With phonons alone in r2SCAN, at 300 K, we obtain for NaPdH3 in Pm-3m an electronic mean free path ℓ at T = 300 K calculated with r²SCAN of 64.5 nm.

Calculations on In2TeSe in P-6m2 with HSE06 yield a theoretical minimum vertical gap between the valence and conduction bands of 0.70 eV.

With r2SCAN+rVV10, we obtain for Tl2Mo3Te3 in Cmcm a ρ_calc of 8.53 g/cc, an atomisation energy per atom of 4.00 eV atom⁻¹ and a DOS at the Fermi level of 0.537 per eV per atom.

Calculations on Na3Li2Hg3 in P6_3/mcm with r2SCAN+rVV10 yield a theoretical electronic band gap of 0.00 eV.

With r2SCAN+rVV10, we obtain for YSb2O4I in P4/mmm a pressure coefficient of the mean refractive index of 8.48 10⁻³ per GPa, a largest stress-optical coefficient of 31.42 per TPa, a max. AOFM for longitudinal acoustic waves of 22.74 10⁻¹⁵ s³/kg and a highest value of the Brillouin figure n⁷p²/(ρv) of 908 10⁻⁹ m² s/kg.

With r2SCAN, from the optical spectrum, we obtain for LuMgPd2 in Fm-3m a Drude plasma frequency of 6.92 eV.

With r²SCAN, we obtain for Na3Sb(AsF6)2F6 in P312 a total (electronic + ionic) dielectric constant of 3.9.

Calculations on Cu7Al2Sn in Amm2 (compare: mixture) with BEEF-vdW yield an E_f (BEEF-vdW) of -0.107 eV atom⁻¹, a BEEF-vdW ensemble standard deviation of the formation energy of 0.037 eV atom⁻¹, an ensemble error estimate for the energy with respect to the mixture of competing phases of 30 meV per atom and an ensemble fraction with E < E(competing-phase mixture) of 12 %.

With r²SCAN, we obtain for Mg2InGa in Fm-3m a ρ_calc of 4.65 g/cc, an atomisation energy per atom of 2.26 eV atom⁻¹ and a DOS at the Fermi level of 0.263 per eV per atom.

With the Bethe-Salpeter equation (on r2SCAN's bands), we obtain for rock-salt KH a Bethe-Salpeter binding energy E_b of the first singlet exciton of 1.068 eV, a splitting between the lowest singlet and the lowest bright exciton of 0.000 meV, a total oscillator strength per unit volume of the lowest-energy bright exciton of 12.15 per nm³ and a ΔE_ST of 440.6 meV.

With r2SCAN+rVV10, we obtain for SrMg2Bi2 in P-3m1 an average volume per atom of 31.6 Å^3/atom.

With r²SCAN, we obtain for B2 YbZn in Pm-3m a ΔH_f of -0.37 eV atom⁻¹.

Calculations on NaAlGeSe4 in I222 with r2SCAN+rVV10 yield a total (electronic + ionic) dielectric constant of 10.4.

With r²SCAN, we obtain for SrZn2P2 in P-3m1 a theoretical minimum vertical gap between the valence and conduction bands of 1.26 eV. When SrZn2P2 (P-3m1) is measured, the smallest direct gap is 1.89 eV (powder, diffuse reflectance).

With r²SCAN, we obtain for CaAl2Sb2O7 in R32 a r2SCAN product of volumetric thermal expansion coefficient and isothermal bulk modulus at 300 K of 1.23 MPa/K.

Calculations on Ti3O5F in P4/mmm with PBEsol yield a ΔH_f of -3.04 eV atom⁻¹.

Calculations on Hf6OsSb2 in P-62m with PET-MAD, Reuss's bound at 300 K (on a structure that the potential relaxed and DFT didn't) yield a bulk modulus in the Reuss approximation at 300 K computed with a machine-learned force field of 116 GPa.

Calculations on LaBiSe in P4/nmm with r²SCAN yield a magnetic moment of 0.00 Bohr magnetons per atom.

Calculations on Cs2AgPBr6 in Fm-3m with r2SCAN+rVV10 yield a ρ_calc of 4.75 g/cc, an energy above the lowest-energy combination of other phases of 10 meV per atom and an atomisation energy per atom of 2.80 eV atom⁻¹.

With G0W0@r2SCAN, we obtain for Ba3SbI3 in Pm-3m (start: r²SCAN) a lowest direct E_g^QP (G0W0 from r2SCAN) of 1.97 eV and a difference between the direct and fundamental band gaps (G0W0 from r2SCAN) of 0.00 eV.

Calculations on BaAg2GeSe4 in I222 with DD-r2SCANH with spin-orbit coupling yield an E_g^dir − E_g (DD-r2SCANH) of 0.00 eV.

With r2SCAN with spin-orbit coupling, we obtain for antifluorite Na2Te a valence-band-edge valley splitting calculated with r²SCAN of 0.000 meV.

With r²SCAN, we obtain for LaIr2Ge2 in I4/mmm an electrical resistivity of a square nanowire 8 nm wide at 300 K (r2SCAN) of 17.0 μΩ·cm.

With phonons alone in r2SCAN, at 300 K, we obtain for ThAl2 in P6/mmm an electron λ_mfp(300 K) of 32.6 nm.

Calculations on NaCu2S2 in R-3m with r2SCAN+rVV10 yield a ρ_calc of 3.99 g/cc, an energy above the lowest-energy combination of other phases of 65 meV per atom, an atomisation energy per atom of 3.69 eV atom⁻¹ and a DOS at the Fermi level of 0.29 per eV per atom.

With HSE06, we obtain for K4PtTe2 in R-3m a theoretical minimum vertical gap between the valence and conduction bands of 2.26 eV.

Calculations on MgS in P63/mmc with r2SCAN+rVV10 yield a ΔH_f of -1.63 eV atom⁻¹. In experiments on MgS (Fm-3m), the formation enthalpy is -346 kJ/mol (298.15 K).

Calculations on RbMgHF2 in P4/mmm with r2SCAN+rVV10 yield a ΔH_f of -2.50 eV atom⁻¹.

With r²SCAN, we obtain for TcAgP4 in C2/m a ΔH_f of -0.25 eV atom⁻¹.

With HSE06, we obtain for LiCoSeS in P3m1 a theoretical minimum vertical gap between the valence and conduction bands of 2.20 eV.

With r2SCAN+D4, we obtain for DySBr in Pmmn a ρ_calc of 5.14 g/cc and an energy above the lowest-energy combination of other phases of -8 meV per atom. In experiments on DySBr (Pmmn), the density is 5.24 g/cm³ (FeOCl type, X-ray density).

Calculations on MnP-type WP (non-spin-polarized) with r²SCAN yield an average volume per atom of 14.5 Å^3/atom. As measured, WP (Pnma) has a volume of 14.39 Å³/atom (diffraction).